Simulation summary

SevenNet-l3i5 (machine-learned potential) predicts that zinc oxide in P4_2/mnm, #136 has a cell volume per atom of 13.0 Å3/atom. In experiments on ZnO (P63mc), the volume is 11.90 Å³/atom (293 K, diffraction).
DFT-PBEsol gives Al2 Hf1 O6 Sr1 in R32, #155 (at 1.5 GPa) a cell volume per atom of 10.1 Å3/atom.
RPBE predicts that Pb1 Pt6 Sb1 in P4/mmm, #123 (+0.75% uniaxial strain along [110]) has a cell volume per atom of 17.8 Å3/atom.
DFT-PBE gives Cu1 In1 Pt1 in F-43m, #216 a cell volume per atom of 18.3 Å3/atom.
EAM (force field) predicts that Fe1 Pd3 Zr2 in R-3m, #166 has a cell volume per atom of 16.7 Å3/atom.
SevenNet-l3i5 (machine-learned potential) gives HfO2 in P42/nmc (-1.6% biaxial strain in the (001) plane) a cell volume per atom of 11.0 Å3/atom. In experiments on unstrained HfO2 (P21/c), the volume is 11.53 Å³/atom (diffraction).
PBE+D3(BJ) predicts that Cu1 In2 in Fm-3m, #225 (at 20 GPa, started as Fm-3m) has a cell volume per atom of 17.4 Å3/atom.
MACE-MPA-0 (machine-learned potential) predicts that O5 Ti1 W1 in Pm, #6 (at 2.5 GPa) has a cell volume per atom of 12.3 Å3/atom.
DFT-PBE gives hcp molybdenum a cell volume per atom of 16.1 Å3/atom. In the lab, Mo (Im-3m) shows a volume of 15.57 Å³/atom (diffraction).
PET-OMAD-S (machine-learned potential) predicts that Hf5 N7 Zr2 in C2/m, #12 has a cell volume per atom of 11.5 Å3/atom.
DFT-PBEsol predicts that Ti3Al4 in C2/m has a cell volume per atom of 15.9 Å3/atom.
DFT (LDA) predicts that Br4 Cu1 In1 in P3m1, #156 has a cell volume per atom of 23.8 Å3/atom.
DFT-PBEsol gives Ge1 Se4 Te1 in Cmmm, #65 a cell volume per atom of 26.3 Å3/atom.
DFT-PBEsol gives Ge3 Si1 Sn4 in P3m1, #156 a cell volume per atom of 28.1 Å3/atom.
DFT-PBEsol gives LiHgPO4 in Pnma a cell volume per atom of 12.1 Å3/atom. In experiments on LiHgPO4 (P-421m), the volume is 12.14 Å³/atom (293 K, diffraction).
DFT-PBE gives beta′-AgZn a cell volume per atom of 16.1 Å3/atom. In experiments on it, the volume is 15.72 Å³/atom (diffraction).